Within MACE-MPA-0 (machine-learned potential), AgEr2Pd [P4/mmm] is found to have a lowest zone-center optical phonon frequency (negative if imaginary) of 61.19 cm^-1.
Bi2La4PSb [P2/m] was studied in DFT-HSE06, where its E_form equals -1.4 eV per atom.
Within HISS+SOC, Ag2BeSe4Ti [I-4] is found to have a volume of 23 Å³ per atom.
Within PBEsol+DMFT, AlMgRhTi [F-43m] is found to have a largest long-lived d-shell local moment in the paramagnetic state of 0.052 μB and a max. d-shell μ_inst of 1.663 μB.
Cs2LiNaSe2 [P-4m2] was studied in PBEsol+D3(BJ), where its calculated energy gap equals 2.4 eV.
O2Ti(B) [C2/m] (-0.5% uniaxial strain along [010]) was studied in DFT-r2SCAN, where its E_strained − E_unstrained equals 0.229 meV/atom and its uniaxial stress (+ tensile, − compressive) equals -1.247 GPa.
Within PET-OMat-S (machine-learned potential), HgS6SeZn6 [R3m] is found to have a G_VRH of 29.91 GPa, a VRH-averaged elastic modulus E of 77.50 GPa, an elastic tensor component C11 of 107.5 GPa, an elastic tensor component C12 of 42.10 GPa, an elastic tensor component C13 of 36.33 GPa and an elastic tensor component C33 of 124.5 GPa.
C6HfSi2Ti3 [P3m1] (-1.5% biaxial strain in the (0001) plane) was studied in r2SCAN-L, where its calculated smallest valence-to-conduction band gap at the same k-point equals 0.867 eV.
Within PET-OMAD-S (machine-learned potential), Mo3Nb2W [P4/mmm] (remark: without LO-TO splitting) is found to have a maximum zone-center phonon frequency (no LO-TO splitting) of 244 cm^-1.
YInSe3 [P21/m] was studied in rev-vdW-DF2, where its volume equals 30 Å³ per atom.
Within DFT-PBEsol, Sn8SSe6Te [Cmmm] is found to have a bulk elastic modulus of 55 GPa.
ZrHf2SSe5 [P3m1] was studied in rVV10, where its E_form equals -1.4 eV per atom.
AlHO3Sr2 [I4mm] was studied in DFT-r2SCAN, where its calculated energy gap equals 4.3 eV.
Within DFT (LDA), HfSe2TaTe2 [P2/m] is found to have a calculated energy gap of 0.0 eV.
Cs2AgGaCl6 [Fm-3m] was studied in rVV10, where its volume equals 27 Å³ per atom.
Cu2HgPbS4 [I-42m] (+2% biaxial strain in the (001) plane) was studied in HSEsol, where its lowest zone-center optical phonon frequency (negative if imaginary) equals 47.79 cm^-1.
AlN3ScY [P3m1] was studied in LAK, where its E_form equals -1.6 eV per atom.
MgMoN2 [P63/mmc] (+4.5% biaxial strain in the (10-10) plane, other dimensions held) was studied in vdW-DF3-opt1 (remark: without LO-TO splitting), where its maximum zone-center phonon frequency (no LO-TO splitting) equals 700 cm^-1.
Within HISS, HfMoGe [Pnma] (+4.5% biaxial strain in the (100) plane) is found to have a calculated energy gap of 0.0 eV.
Cu3S4Sb [P-43m] was studied in WC, where its E_form equals -0.2 eV per atom. In experiments on Cu3S4Sb (I-42m), the formation enthalpy is -248 kJ/mol (powder, 298 K, EMF).
Within optB88-vdW, Pd3Pt6ScY2 [C2/m] (+1.5% biaxial strain in the (010) plane) is found to have a near-Fermi-level density of states (DOS, window half-width ≈ 0.4 eV) of 0.709 states/eV per atom, an E_strained − E_unstrained of 6.817 meV/atom and a mean in-plane normal stress in the tension-positive convention of 4.221 GPa.
AlNbRhRu [P4mm] was studied in DFT-r2SCAN, where its lattice parameter a equals 3.007 Å, its lattice parameter c equals 6.434 Å, its crystallographic density Dx equals 9.246 g/cc and its average nearest-neighbor distance ⟨dNN⟩ equals 2.613 Å.
Within DD-r2SCANH, tetragonal scheelite BiVO4 [I41/a] (-1% biaxial strain in the (001) plane) is found to have a calculated energy gap of 3.5 eV.
Hf2SeTe5Zr [P3m1] (at 2 GPa) was studied in HSE06+D3(BJ), where its calculated energy gap equals 0.0 eV.